1. tetragonal Ba2O6TiZr (space group P4/mmm): PBEsol C44 101.1 GPa, ν (Hill average) 0.242, vL (polycrystal) 7.075 km/s, polycrystalline transverse sound velocity 4.126 km/s, Debye temperature from elastic constants 571.4 K
2. PtNiAl3 (space group Cm), neutral N interstitial, under -0.5% of biaxial strain in the (11-20) plane, 30-atom cell, from the pure elements: r2SCAN+rVV10 defect formation enthalpy ΔHf 0.3 eV
3. CdI2-type palladium ditelluride (10-10), 17.6-Å-thick slab: PBEsol electronic DOS in a window of about ±0.2 eV centered on the Fermi energy 0.445 states/eV per atom
4. trigonal AlBN2 (11-20) (space group P3m1), 12.8-Å-thick slab: HSE06@PBE theoretical min. direct gap 3.089 eV
5. monoclinic CHf6N5 (space group C2/m): r²SCAN E_f -1.9 eV/atom
6. 3R-molybdenum disulfide, two-dimensional (2D) nanosheet, 1L: PBEsol VBM depth below vacuum 6.0 eV [experiment: MoS2 (2H monolayer, P63/mmc): ionisation energy = 6.02 eV (monolayer, UPS)]
7. Al2Cd, slab cut parallel to the (100) plane, ~9 Å slab cut parallel to {110} of the cubic parent structure, with Ge occupying the outermost Cd sites: PBE workfunction 3.9 eV
8. monoclinic CoFeNi8PdPt (space group Pm): EAM (force field) V/N 12 Å3/atom
9. GeSi2 (space group P-3m1), neutral Si interstitial, under -1.2% of biaxial strain in the (0001) plane ({111} on the underlying cubic axes), 54-atom cell, Ge-rich: PBEsol defect formation enthalpy ΔHf 3.3 eV
10. C38-type manganese aluminum germanide (100), 9.6-Å-thick slab: LDA (remark: doubtful: it includes the strain energy of another functional's geometry) surface energy 1.8 J/m2
11. Li2AgCd (space group F-43m), (100) surface, 6.9 Å film: PBE+D3 theoretical VBM–CBM gap 0.0 eV
12. tetragonal AgNaSc2SeTe3 (space group P4/mmm): PBEsol E_f -0.9 eV/atom
13. trigonal In3PSb2 (space group P3m1), Mg(In) center (next to 1 P and 3 Sb), substituted fraction x = 1/12: PBE energy of substitution -0.1 eV
14. trigonal BInNP (11-20) (space group P3m1), 10.1-Å-thick slab: PBE EA 4.3 eV
15. hexagonal C2SiTa (space group P6_3mc), N(C) center (next to 3 Si and 1 Ta), dopant: N, 6.25%: AM05 electronic DOS in a window of about ±0.4 eV centered on the Fermi energy 0.390 states/eV per atom
16. monoclinic CGe5Si5Sn (space group Pm), Al(Si) center (site 1 of 5), substituted fraction x = 1/10: GFN1-xTB (tight binding) electronic DOS in a window of about ±0.4 eV centered on the Fermi energy 0.301 states/eV per atom
17. HfSiC2 (space group R3m), (11-20) surface, 8.2 Å film: PBE VBM depth below vacuum 3.8 eV
18. silver (001), 14.2-Å-thick slab: PBEsol theoretical VBM–CBM gap 0.0 eV [experiment: bulk Ag (Fm-3m): band gap = 0 eV (a metal, no gap)]
19. GaP (space group R-3m): PBE V/N 21 Å3/atom [experiment: GaP (F-43m): volume = 20.24 Å³/atom (diffraction)]
20. monoclinic SSeSn (space group Cm), two-dimensional (2D) nanosheet, 1L: LDA (remark: doubtful) VBM depth below vacuum 6.3 eV
21. ZrWN2 (space group P-6m2), (11-20) surface, 7.3 Å film: PBEsol workfunction 2.9 eV
22. zinc-blende GaBi (space group F-43m), (110) surface, 11.4 Å film: PBE+D3(BJ) (remark: doubtful) electronic DOS in a window of about ±0.2 eV centered on the Fermi energy 0.056 states/eV per atom
23. cubic NiPtSi (110) (space group F-43m), 9.7-Å-thick slab: PET-OMat-S (machine-learned potential) surface energy 1.5 J/m2
24. orthorhombic CdCl2HgS4Sb2 (space group Pmn2_1): PBEsol+D3 (remark: doubtful: it includes the strain energy of another functional's geometry) ΔE_mix vs. Pnma CdSbS2Cl and Pnma HgSbS2Cl -3.677 meV/atom
25. SnCuPF (space group P4/mmm), neutral P vacancy, 32-atom cell, from the pure elements: PET-OMAD-S (machine-learned potential) defect formation enthalpy ΔHf 1.0 eV
26. orthorhombic GeSi2Sn (space group Pmm2), Mn(Si) center (next to 2 Ge and 2 Si), substituted fraction x = 1/16: PBEsol (remark: doubtful: the moment doesn't fit the electron count, so bands are partly filled on this k-mesh) total magnetization of the cell 3.249 μ_B, maximum atom-resolved spin moment 3.107 μ_B
27. orthorhombic Ca2GeSiSr2 (100) (space group Pmn2_1), 9.8-Å-thick slab: PBE theoretical min. direct gap 0.518 eV
28. orthorhombic silica (space group Pna2_1): Vashishta (force field) V/N 14 Å3/atom [experiment: SiO2 (P3221): volume = 12.56 Å³/atom (diffraction)]
29. monoclinic Cd2HgMg2Se4Te (space group C2): vdW-DF-cx reciprocal of the direction-averaged inverse hole effective mass 0.276 m_0
30. wurtzite BAs (space group P63mc), neutral H interstitial, 36-atom cell: SCAN (remark: doubtful: the moment doesn't fit the electron count, so bands are partly filled on this k-mesh) total magnetization of the cell 0.806 μ_B, maximum atom-resolved spin moment 0.199 μ_B
31. monoclinic CrPt4V (100) (space group C2/m), 8.4-Å-thick slab: PBE (remark: not the ground state) surface energy 2.0 J/m2
32. rhombohedral BiSbSe3 (space group R3m), Bi(Sb) (q = 0) center, -0.5% biaxial (0001) strain, 35-atom supercell, elemental reference states: r²SCAN (remark: doubtful: it includes the strain energy of another functional's geometry) defect formation enthalpy ΔHf -0.4 eV